According to ωB97X, KYbSe2 (potassium ytterbium selenide) (space group P63/mmc) has a V/N of 28.5 Å^3/atom. As measured, KYbSe2 (R-3m) has a volume of 27.68 Å³/atom (293 K, diffraction). At the HSE level, ScZrNO2 (space group I212121) shows a ρ of 4.866 g/cm^3, an average nearest-neighbour interatomic distance of 2.067 Å, a lattice parameter a of 5.367 Å, a lattice parameter b of 5.708 Å, a lattice parameter c of 8.118 Å and a mean bond length between the Zr site and its 6 nearest neighbours of 2.141 Å. At the rev-vdW-DF2 level, MoWS2Te2 (space group P-6m2) shows a V/N of 21.4 Å^3/atom. At the SCAN level, NaGaS2 (sodium gallium sulfide) (space group I-42d) shows a V/N of 22.8 Å^3/atom.